Calculated properties

## Mg3Al2Si3O12 in Ia-3d
revTPSS results
remark: without LO-TO splitting
highest optical phonon frequency at Γ: 1045 cm-1

## C15 Mo2Zr
hybrid DFT (HSE06) results
net spin moment: 0.00 μ_B/atom

## Sn3Ce in No. 221
vdW-DF-cx results
effective isotropic shear modulus μ: 35.6 GPa
orientation-averaged Young's modulus: 90.6 GPa
Poisson coefficient ν in the isotropic approximation: 0.274
elastic stiffness c11: 101 GPa
elastic stiffness c12: 49.9 GPa
elastic stiffness c13: 49.9 GPa
experiment: Young's modulus 69 GPa (nanoindentation), C11 81 GPa

## rock-salt LaS in No. 225
revTPSS results
remark: without LO-TO splitting
highest optical phonon frequency at Γ: 266 cm-1

## WOF4 in No. 2
PBE+U results
remark: it relaxed far from the starting structure
length of lattice vector a: 5.874 Å
cell parameter along the b axis: 9.314 Å
cell length c: 9.423 Å
α: 110.38 °
beta: 91.45 °
γ: 90.81 °

## rock-salt AgBr
DFT (PBEsol) results
ω_max(Γ) with LO-TO splitting: 125 cm-1
longitudinal optical phonon frequency at the Γ point: 125 cm-1
experiment: zone-centre LO phonon 17 meV (low temperature)

## Eu2O6S in No. 15
PBE+D3 results
volume: 12.5 Å³/atom
experiment: volume 12.36 Å³/atom (diffraction)

## Ti2Sm2O5S2 in No. 139
LAK results
E_form: -3.18 eV per atom